First-principles data

At the PET-OMAD-S (machine-learned potential) level, Sb1 Zn2 Zr1 (I4̄m2) shows a bulk modulus of 98 GPa.
According to PBEsol+D3(BJ), CuInSiTe4 (I-4) has a volume of 29.3 Å³/atom.
According to r2SCAN, ordered AlP₀.₈Sb₀.₂ (R3m) (uniaxial strain ε = -0.75% along [0001]) has an energy relative to the unstrained cell of 0.602 meV/atom and a uniaxial stress, positive in tension of -1.126 GPa.
According to LDA, AlB2-type CrB₂ has a net moment of 0.18 μB/atom.
At the mBEEF level, Co1 Ni1 Si1 (P4/nmm) (at the lattice parameters of RuCoSi) shows a net moment of 0.26 μB/atom.
At the ωB97X level, scheelite-type CaMoO4 (I41/a) (+2.25% shear strain between [110] and [001]) shows a theoretical smallest direct gap of 10.21 eV. In experiments on unstrained CaMoO4 (tetragonal scheelite, I41/a), the band gap is 3.79 eV (powder, UV-vis diffuse reflectance).
According to PBEsol, C1 Hf2 N3 Zr2 (P3m1) (under biaxial strain of -1.5% in the (0001) plane) has a density of states within about 0.2 eV of the Fermi level of 0.262 states/eV per atom, an energy relative to the unstrained cell of 10.41 meV/atom and a mean in-plane stress, positive in tension of -9.532 GPa.
According to MACE-MPA-0 (machine-learned potential), Mn1 Ru1 V4 (P4/mmm) has a volume of 13.0 Å³/atom.
At the MS0 level, SrTa2O6 (P-31m) (+2.4% biaxial strain in the (10-10) plane) shows an energy relative to the unstrained cell of 7.362 meV/atom and a mean in-plane stress, positive in tension of 3.551 GPa.
At the SevenNet-l3i5 (machine-learned potential) level, O3 Sb1 Sr1 (C2/m) (remark: without LO-TO splitting) shows a top optical phonon of 579 cm-1.
At the r2SCAN level, Hg2CdTe3 (I4/mmm) shows a lattice constant a of 4.277 Å, a lattice constant c of 18.57 Å, a density of 8.764 g/cm³ and a mean distance to the nearest neighbour of 3.025 Å.
At the HSE06 level, Cd2 Mg2 S1 Se2 Te1 (Amm2) shows a mean electron mass of 0.18 m_e.
According to HSE06, Cr1 Pd8 (I4/mmm) (NSP calculation) has a theoretical band gap of 0.00 eV.
According to PET-OMat-S (machine-learned potential), Hf1 Ir1 Sn1 (F4̄3m) has a bulk modulus of 137 GPa.
At the PBEsol level, Au1 Ba1 Sn1 (Pnma) shows an energy of formation of -0.73 eV/atom.
At the rev-vdW-DF2 level, Ga5 H9 (I4mm) (at p = 0.5 GPa) shows a volume of 15.3 Å³/atom.